Calculated properties

monoclinic ZnAuPd [Cm, no. 8], -0.75% (001) biaxial strain
functional: r²SCAN
lattice parameter along the a axis: 8.502 Å
b: 3.920 Å
length of lattice vector c: 5.616 Å
density: 13.43 g/cm3
mean NN distance: 2.658 Å
minimum first-shell coordination distance d$_{min}$ of Zn: 2.618 Å

trigonal SnHf$_{2}$SSe$_{5}$ [P3m1, no. 156], uniaxially strained by +0.8% along [11-20]
functional: r2SCAN+D3(BJ)
lattice parameter along the a axis: 3.757 Å
length of lattice vector c: 18.51 Å
density: 6.593 g/cm3
mean NN distance: 2.650 Å
minimum first-shell coordination distance d$_{min}$ of Sn: 2.688 Å
longest Sn bond length in the first coordination shell: 2.698 Å

monoclinic Bi$_{3}$AlIn$_{2}$ [Cm, no. 8]
functional: PBEsol
lattice parameter along the a axis: 6.480 Å
b: 5.997 Å
length of lattice vector c: 8.815 Å
density: 8.774 g/cm3
mean NN distance: 2.974 Å
β (conventional cell): 102.5 deg

monoclinic Al$_{4}$N$_{3}$P [Cm, no. 8]
functional: r²SCAN
lattice parameter along the a axis: 12.07 Å
b: 3.292 Å
length of lattice vector c: 5.705 Å
density: 2.982 g/cm3
mean NN distance: 1.958 Å
β (conventional cell): 117.3 deg

monoclinic Sr$_{3}$Ba$_{3}$P$_{3}$ICl$_{2}$ [Cm, no. 8], -2.4% (001) biaxial strain
functional: HSE06
lattice parameter along the a axis: 7.734 Å
b: 13.39 Å
length of lattice vector c: 8.221 Å
density: 3.965 g/cm3
mean NN distance: 3.081 Å
minimum first-shell coordination distance d$_{min}$ of Cl: 3.300 Å

monoclinic Zr$_{2}$PSe$_{2}$ [C2/m, no. 12]
functional: r2SCAN+D3(BJ)
lattice parameter along the a axis: 6.459 Å
b: 3.731 Å
length of lattice vector c: 9.478 Å
density: 5.545 g/cm3
mean NN distance: 2.657 Å
average distance d$_{avg}$ from Se to the 3 nearest atoms: 2.687 Å

tetragonal Mg$_{2}$Na$_{2}$PSb [P4mm, no. 99]
functional: r²SCAN
lattice parameter along the a axis: 4.465 Å
length of lattice vector c: 7.283 Å
density: 2.828 g/cm3
mean NN distance: 2.805 Å

tetragonal Fe$_{2}$Pb$_{2}$OS$_{2}$F$_{2}$ [I4/mmm, no. 139], under 6 GPa pressure
functional: r²SCAN
remark: doubtful: two programs disagree under PBEsol
lattice parameter along the a axis: 3.941 Å
minimum first-shell coordination distance d$_{min}$ of Fe: 1.971 Å
longest Fe bond length in the first coordination shell: 1.971 Å
volumetric strain: -6.079 %

tetragonal CuZr$_{4}$Hf [P4/mmm, no. 123]
functional: r²SCAN
lattice parameter along the a axis: 3.201 Å
length of lattice vector c: 12.39 Å
density: 7.939 g/cm3
mean NN distance: 3.013 Å
average distance d$_{avg}$ from Cu to the 12 nearest atoms: 2.962 Å

TiSi2-type TiGe$_{2}$, +0.5% (001) biaxial strain
functional: r²SCAN
lattice parameter along the a axis: 5.071 Å
b: 8.668 Å
length of lattice vector c: 8.715 Å
density: 6.698 g/cm3
mean NN distance: 2.616 Å
minimum first-shell coordination distance d$_{min}$ of Ge: 2.616 Å
lab value: TiGe2 (Fddd): a = 8.618, b = 5.037, c = 8.796 Å (powder XRD, on the paper's own axes); unstrained TiGe2 (TiSi2 type, Fddd): density = 6.69 g/cm³ (X-ray)

tetragonal InZnRh$_{2}$ [P4/mmm, no. 123], +1% (110) biaxial strain
functional: r²SCAN
lattice parameter along the a axis: 3.108 Å
length of lattice vector c: 6.217 Å
density: 10.67 g/cm3
mean NN distance: 2.648 Å
minimum first-shell coordination distance d$_{min}$ of In: 2.735 Å
longest In bond length in the first coordination shell: 3.108 Å

Li3H3I2ClBr3 [Cm]
functional: PBEsol
lattice parameter along the a axis: 7.229 Å
b: 12.62 Å
length of lattice vector c: 7.339 Å
density: 3.125 g/cm3
mean NN distance: 1.960 Å
β (conventional cell): 118.7 deg